Computed values

Ag₂CdSiSTe₃ in Cm, no. 8
functional: PBEsol+U
remark: doubtful
reciprocal of the direction-averaged inverse hole effective mass: 0.488 mₑ

Ga₃B₄P₇ in I-4m2, no. 119
functional: r2SCAN meta-GGA
softest optical mode frequency at q = 0 (negative if unstable): 85.87 cm^-1

S in C222₁, no. 20
functional: BEEF-vdW
softest optical mode frequency at q = 0 (negative if unstable): 43.16 cm^-1

27R-SiC in R3m, +2% uniaxial strain along [0001], other dimensions held
functional: HSE06 hybrid DFT
computed electronic band gap: 2.87 eV
observed: unstrained SiC (α (hexagonal), P63mc): band gap = 3.0 eV

InGa3P3Sb in Pm
functional: MACE-MPA-0 (machine-learned potential)
bulk modulus B: 62 GPa

ZrSiC2 in P3m1
functional: r2SCAN meta-GGA
remark: doubtful
CBM effective mass: 0.26 mₑ

Ca₆Te₂Se₃ in C2/m, no. 12
functional: HSE06 hybrid DFT
computed direct gap E_g,dir: 1.040 eV

Mg2AlGeP in P21/m
functional: PET-OMAD-S (machine-learned potential)
softest optical mode frequency at q = 0 (negative if unstable): 67.76 cm^-1

PtCu in P4/nmm, no. 129
functional: MS0
average volume per atom: 13.0 Å³/atom

CsKTe in F-43m
functional: HSE06 hybrid DFT
average volume per atom: 53.6 Å³/atom

HfIrSi₂ in Pmn2₁, no. 31
functional: AM05
DOS within ~0.2 eV of E_F: 0.403 states/eV per atom

In₂Ga₂SbAs₃ in P3m1, no. 156
functional: rSCAN
computed electronic band gap: 0.00 eV

AgCu in Pm-3m
functional: LAK
DOS within ~0.2 eV of E_F: 0.298 states/eV per atom

IrPtNiAl₃ in P4mm, no. 99
functional: M06-SX
DOS within ~0.2 eV of E_F: 0.183 states/eV per atom

Ba₂SiS₄ in P2₁/m, no. 11
functional: MS1
formation energy: -1.79 eV/atom

PbGe₂Si₅ in Cm, no. 8, fixed Sn₂PbSi₅ cell
functional: DFT (PBEsol)
computed electronic band gap: 0.00 eV

Sn₂Ge₄SiC in Fmm2, no. 42, under uniaxial strain of +2.4% in the [001] direction, other dimensions fixed
functional: SevenNet-0 (machine-learned potential)
remark: doubtful: it relaxed to a cell whose proportions differ from the given one's by over 8%; without LO-TO splitting
highest optical phonon frequency at Γ: 518 cm^-1

Nb4Rh4Sn3Sb in P-43m
functional: r2SCAN+rVV10
DOS within ~0.4 eV of E_F: 0.864 states/eV per atom

Ba₂LaBiO₆ in C2/m, no. 12
functional: DFT (PBEsol)
total (electronic + ionic) dielectric constant: 25.0

CoSn₂ in I4/mcm, no. 140, +1.5% axial strain in the [110] direction
functional: SG4
average volume per atom: 17.8 Å³/atom
observed: unstrained CoSn2 (I4/mcm): volume = 18.42 Å³/atom (diffraction)

HPbSeCl in C2/m, no. 12
functional: HSE06 hybrid DFT
computed direct gap E_g,dir: 2.531 eV

CdAlGaSe₃Te in P1, no. 1, (100) in-plane biaxial strain of +3%
functional: DFT-LDA
average volume per atom: 27.1 Å³/atom

Co2Ni2GeSi in P4mm, on the lattice of Pd2Ni2GeSi
functional: r2SCAN meta-GGA
mean nearest-neighbour (NN) spacing: 2.322 Å
average distance from the Co site to its 13 nearest neighbors: 2.794 Å

V₂MoFe in Fm-3m, no. 225
functional: vdW-DF
average volume per atom: 13.5 Å³/atom

HfTaF₆ in Fm-3m, no. 225
functional: MACE-MPA-0 (machine-learned potential)
remark: without LO-TO splitting
highest optical phonon frequency at Γ: 446 cm^-1

CsKPbF₆ in P3m1, no. 156
functional: r2SCAN meta-GGA
computed direct gap E_g,dir: 4.455 eV

BiGaWO₆ in P312, no. 149
functional: DFT (PBEsol)
reciprocal of the direction-averaged inverse hole effective mass: 0.561 mₑ
polycrystalline shear modulus in the Voigt-Reuss-Hill approximation: 61.52 GPa
Hill-averaged Young's modulus: 161.6 GPa
elastic modulus C11: 268.4 GPa
elastic modulus C12: 129.5 GPa

YRuZn in P-6m2, no. 187
functional: HSE12s+SOC
DOS within ~0.2 eV of E_F: 0.305 states/eV per atom
mean carrier speed at the Fermi energy: 6.472 10⁵ m/s

Cd₄SeTe₃ in P3m1, no. 156
functional: r2SCAN meta-GGA
average volume per atom: 33.6 Å³/atom

NbAu₄ in I4/m, no. 87, -1.6% axial strain in the [001] direction
functional: vdW-DF-cx
average volume per atom: 17.2 Å³/atom

CuAgCdSnS2Te2 in C2
functional: r2SCAN meta-GGA
softest optical mode frequency at q = 0 (negative if unstable): 32.72 cm^-1

Mg₂SiGe₂ in Cm, no. 8
functional: r2SCAN meta-GGA
softest optical mode frequency at q = 0 (negative if unstable): 67.68 cm^-1